{"compound": "TiHfSr2O6", "space_group": "P4/m", "system": "ε_[001] = -1%, uniaxial", "method": "PBEsol", "a-axis lattice constant [Å]": 5.612, "lattice parameter c [Å]": 4.013, "theoretical density [g/cm3]": 6.538, "⟨d_NN⟩ [Å]": 2.101, "shortest Sr–neighbor distance in the first coordination shell [Å]": 2.613, "longest Sr bond length in the first coordination shell [Å]": 3.050}
{"compound": "delafossite CuScO2", "space_group": "R-3m", "system": "ε_[0001] = +2.4%, uniaxial", "method": "PBEsol", "a-axis lattice constant [Å]": 3.180, "lattice parameter c [Å]": 17.39, "theoretical density [g/cm3]": 4.596, "⟨d_NN⟩ [Å]": 1.913, "shortest Sc–neighbor distance in the first coordination shell [Å]": 2.117, "longest Sc bond length in the first coordination shell [Å]": 2.117, "experimental value": "unstrained CuScO2 (delafossite, R-3m): a = 3.22, c = 17.099 Å"}
{"compound": "Na3FeO4", "space_group": "Pmn21", "system": "-0.8% biaxial strain in the (001) plane", "method": "LDA", "a-axis lattice constant [Å]": 8.744, "b-axis lattice constant [Å]": 4.607, "lattice parameter c [Å]": 4.670, "theoretical density [g/cm3]": 3.333, "⟨d_NN⟩ [Å]": 1.911, "shortest O–neighbor distance in the first coordination shell [Å]": 1.685}
{"compound": "ZnCd2S2Se", "space_group": "P3m1", "method": "PBE", "a-axis lattice constant [Å]": 4.146, "lattice parameter c [Å]": 10.17, "theoretical density [g/cm3]": 4.750, "⟨d_NN⟩ [Å]": 2.482, "shortest Zn–neighbor distance in the first coordination shell [Å]": 2.350, "longest Zn bond length in the first coordination shell [Å]": 2.520}
{"compound": "rhombohedral double perovskite TaBiBa2O6", "system": "-1% (0001) biaxial strain", "method": "PBE", "a-axis lattice constant [Å]": 6.093, "lattice parameter c [Å]": 15.02, "theoretical density [g/cm3]": 7.848, "⟨d_NN⟩ [Å]": 2.189, "shortest Ta–neighbor distance in the first coordination shell [Å]": 2.009, "longest Ta bond length in the first coordination shell [Å]": 2.009}
{"compound": "ZnSiAsSb", "space_group": "R3m", "system": "+0.5% biaxial strain in the (0001) plane", "method": "PBE", "a-axis lattice constant [Å]": 4.192, "lattice parameter c [Å]": 20.36, "theoretical density [g/cm3]": 4.664, "⟨d_NN⟩ [Å]": 2.530, "shortest As–neighbor distance in the first coordination shell [Å]": 2.501, "longest As bond length in the first coordination shell [Å]": 2.571}
{"compound": "NiFe2Si", "space_group": "F-43m", "system": "under an applied pressure of 5 GPa", "method": "PBEsol", "a-axis lattice constant [Å]": 5.524, "theoretical density [g/cm3]": 7.820, "⟨d_NN⟩ [Å]": 2.392, "shortest Fe–neighbor distance in the first coordination shell [Å]": 2.392, "longest Fe bond length in the first coordination shell [Å]": 2.392, "volume strain ε_V [%]": -2.171, "experimental value": "NiFe2Si (inverse Heusler, Hg2CuTi type, F-43m) at ambient pressure: a = 5.671 Å (XRD refinement)"}
{"compound": "ReZrSe4", "space_group": "P-6m2", "system": "ε_[11-20] = +2.4%, uniaxial", "method": "PBE+D3(BJ)", "a-axis lattice constant [Å]": 3.475, "lattice parameter c [Å]": 12.34, "theoretical density [g/cm3]": 7.483, "⟨d_NN⟩ [Å]": 2.596, "shortest Se–neighbor distance in the first coordination shell [Å]": 2.529, "longest Se bond length in the first coordination shell [Å]": 2.667}
{"compound": "SnSiGe2", "space_group": "P3m1", "system": "ε_[11-20] = +1.5%, uniaxial", "method": "LDA", "a-axis lattice constant [Å]": 4.082, "lattice parameter c [Å]": 6.727, "theoretical density [g/cm3]": 4.946, "⟨d_NN⟩ [Å]": 2.456, "shortest Si–neighbor distance in the first coordination shell [Å]": 2.401, "longest Si bond length in the first coordination shell [Å]": 2.544}
{"compound": "GaAlIn2As4", "space_group": "Pm", "system": "+0.75% (010) biaxial strain", "method": "PBE", "a-axis lattice constant [Å]": 6.947, "b-axis lattice constant [Å]": 4.181, "lattice parameter c [Å]": 7.353, "theoretical density [g/cm3]": 4.867, "⟨d_NN⟩ [Å]": 2.539, "shortest In–neighbor distance in the first coordination shell [Å]": 2.643}
{"compound": "Na5PF2", "space_group": "P4/mmm", "system": "under an applied pressure of 12 GPa", "method": "PBE+D3(BJ)", "a-axis lattice constant [Å]": 4.217, "lattice parameter c [Å]": 6.614, "theoretical density [g/cm3]": 2.596, "⟨d_NN⟩ [Å]": 2.212}
{"compound": "GaScYN3", "space_group": "P3m1", "system": "ε_[11-20] = +2%, uniaxial", "method": "PBEsol", "a-axis lattice constant [Å]": 3.223, "lattice parameter c [Å]": 7.686, "theoretical density [g/cm3]": 5.812, "⟨d_NN⟩ [Å]": 2.181, "shortest Ga–neighbor distance in the first coordination shell [Å]": 2.098, "longest Ga bond length in the first coordination shell [Å]": 2.300}
{"compound": "Ti2ZrSr3O9", "space_group": "P4/mmm", "system": "-3% (001) biaxial strain", "method": "PBE", "a-axis lattice constant [Å]": 3.918, "lattice parameter c [Å]": 12.23, "theoretical density [g/cm3]": 5.251, "⟨d_NN⟩ [Å]": 2.123, "shortest O–neighbor distance in the first coordination shell [Å]": 1.959, "longest O bond length in the first coordination shell [Å]": 2.165}
{"compound": "BiAsO4", "space_group": "I-4", "system": "under an applied pressure of 1 GPa", "method": "PBEsol", "remark": "doubtful", "a-axis lattice constant [Å]": 5.801, "lattice parameter c [Å]": 7.332, "theoretical density [g/cm3]": 4.683, "volume strain ε_V [%]": -12.84, "experimental value": "BiAsO4 (rooseveltite, P21/c) at ambient pressure: density 7.01 g/cm³"}
{"compound": "FeLiC2O6", "space_group": "R32", "system": "ε_[0001] = +1.5%, uniaxial", "method": "PBE", "a-axis lattice constant [Å]": 4.627, "lattice parameter c [Å]": 16.48, "theoretical density [g/cm3]": 2.980, "⟨d_NN⟩ [Å]": 1.472, "shortest C–neighbor distance in the first coordination shell [Å]": 1.297, "longest C bond length in the first coordination shell [Å]": 1.297}
{"compound": "ZnGaInO4", "space_group": "R3m", "system": "ε_[0001] = -4.5%, uniaxial", "method": "LDA", "a-axis lattice constant [Å]": 3.331, "lattice parameter c [Å]": 24.34, "theoretical density [g/cm3]": 6.686, "⟨d_NN⟩ [Å]": 1.938, "shortest In–neighbor distance in the first coordination shell [Å]": 2.155, "longest In bond length in the first coordination shell [Å]": 2.173, "experimental value": "ZnGaInO4 (R-3m): density 6.1 g/cm³ (single crystal, epitaxial film, X-ray reflectivity)"}
{"compound": "MnCdS2", "space_group": "Cm", "method": "PBEsol", "a-axis lattice constant [Å]": 6.952, "b-axis lattice constant [Å]": 12.05, "lattice parameter c [Å]": 6.545, "theoretical density [g/cm3]": 4.206, "⟨d_NN⟩ [Å]": 2.418, "conventional unit-cell parameter β [degrees]": 90.03}
{"compound": "TiAs", "space_group": "P63/mmc", "method": "PBE", "a-axis lattice constant [Å]": 3.651, "lattice parameter c [Å]": 12.10, "theoretical density [g/cm3]": 5.840, "⟨d_NN⟩ [Å]": 2.568, "experimental value": "a = 3.64, c = 12.06 Å (powder)"}
{"compound": "Cr4MgCaO8", "space_group": "Pmmn", "method": "PBE+U", "a-axis lattice constant [Å]": 5.941, "b-axis lattice constant [Å]": 10.77, "lattice parameter c [Å]": 5.097}
{"compound": "HfZr2TiO8", "space_group": "Pm", "system": "+1.2% uniaxial strain along [100]", "method": "PBEsol", "a-axis lattice constant [Å]": 6.421, "b-axis lattice constant [Å]": 3.949, "lattice parameter c [Å]": 9.344, "theoretical density [g/cm3]": 3.761, "⟨d_NN⟩ [Å]": 1.935, "shortest Zr–neighbor distance in the first coordination shell [Å]": 1.941}
{"compound": "Mg2STe", "space_group": "P4/mmm", "system": "under an applied pressure of 2 GPa", "method": "r²SCAN", "a-axis lattice constant [Å]": 3.942, "lattice parameter c [Å]": 5.531, "theoretical density [g/cm3]": 4.024, "⟨d_NN⟩ [Å]": 2.765, "shortest Te–neighbor distance in the first coordination shell [Å]": 2.765, "longest Te bond length in the first coordination shell [Å]": 2.787}
{"compound": "Na2NiTiO4", "space_group": "P2/m", "system": "+1.5% biaxial strain in the (100) plane", "method": "PBE", "a-axis lattice constant [Å]": 5.196, "b-axis lattice constant [Å]": 3.087, "lattice parameter c [Å]": 5.762, "theoretical density [g/cm3]": 4.113, "⟨d_NN⟩ [Å]": 2.106, "shortest Ti–neighbor distance in the first coordination shell [Å]": 1.966, "experimental value": "unstrained Na2NiTiO4 (NaFeO2 type, R-3m): density 4.29 g/cm³ (X-ray density)"}
{"compound": "SnGa2Cd3O8", "space_group": "Cm", "system": "+2% (100) biaxial strain", "method": "PBE", "a-axis lattice constant [Å]": 18.04, "b-axis lattice constant [Å]": 3.468, "lattice parameter c [Å]": 6.166, "theoretical density [g/cm3]": 6.278, "⟨d_NN⟩ [Å]": 2.055, "shortest Cd–neighbor distance in the first coordination shell [Å]": 2.173}
{"compound": "4H-SiC", "system": "-3% (0001) biaxial strain", "method": "PBEsol", "a-axis lattice constant [Å]": 2.987, "lattice parameter c [Å]": 10.15, "theoretical density [g/cm3]": 3.395, "⟨d_NN⟩ [Å]": 1.845, "shortest Si–neighbor distance in the first coordination shell [Å]": 1.844, "longest Si bond length in the first coordination shell [Å]": 1.885, "experimental value": "unstrained SiC (4-layer polytype, P63mc): density 3.21 g/cm³ (ceramic, sintered, mixed 4H/6H, powder with 0.6 wt% O); unstrained SiC (4H, P63mc): a = 3.08 Å (may contain about 1 at% Al, X-ray diffraction)"}
{"compound": "Pt6Si2Ge", "space_group": "P-6", "method": "PBEsol", "a-axis lattice constant [Å]": 6.549, "lattice parameter c [Å]": 3.544, "theoretical density [g/cm3]": 16.39, "⟨d_NN⟩ [Å]": 2.459, "shortest Ge–neighbor distance in the first coordination shell [Å]": 2.420, "longest Ge bond length in the first coordination shell [Å]": 2.420}
{"compound": "NbWMo2Te8", "space_group": "P-6m2", "method": "rVV10", "a-axis lattice constant [Å]": 3.631, "lattice parameter c [Å]": 28.32, "theoretical density [g/cm3]": 7.648, "⟨d_NN⟩ [Å]": 2.785}
{"compound": "GaIn5Sb6", "space_group": "C2/m", "method": "r²SCAN", "a-axis lattice constant [Å]": 13.33, "b-axis lattice constant [Å]": 6.073, "lattice parameter c [Å]": 8.623, "theoretical density [g/cm3]": 6.913, "⟨d_NN⟩ [Å]": 2.962, "conventional unit-cell parameter β [degrees]": 108.9}
{"compound": "GaCo5Y3Eu2", "space_group": "Cmcm", "method": "PBE+U", "a-axis lattice constant [Å]": 4.142, "b-axis lattice constant [Å]": 10.75, "lattice parameter c [Å]": 20.57}
{"compound": "CoNiO2", "space_group": "P2/m", "system": "+1.2% biaxial strain in the (001) plane", "method": "LDA", "a-axis lattice constant [Å]": 3.036, "b-axis lattice constant [Å]": 2.798, "lattice parameter c [Å]": 4.055, "theoretical density [g/cm3]": 7.212, "⟨d_NN⟩ [Å]": 2.028, "shortest Co–neighbor distance in the first coordination shell [Å]": 2.028}
{"compound": "HfTiCu2Ge2", "space_group": "I4mm", "method": "PBEsol", "a-axis lattice constant [Å]": 3.684, "lattice parameter c [Å]": 13.22, "theoretical density [g/cm3]": 9.231, "⟨d_NN⟩ [Å]": 2.554, "shortest Cu–neighbor distance in the first coordination shell [Å]": 2.496, "longest Cu bond length in the first coordination shell [Å]": 2.928}
{"compound": "Cr4Mn3BaO12", "space_group": "Im-3", "method": "PBE+U", "a-axis lattice constant [Å]": 7.552}
{"compound": "NbZrPb2O6", "space_group": "P4mm", "system": "under an applied pressure of 7.5 GPa", "method": "PBEsol", "a-axis lattice constant [Å]": 5.720, "lattice parameter c [Å]": 4.043, "theoretical density [g/cm3]": 8.717, "⟨d_NN⟩ [Å]": 2.124, "mean bond length between the Nb site and its 6 nearest neighbours [Å]": 1.993}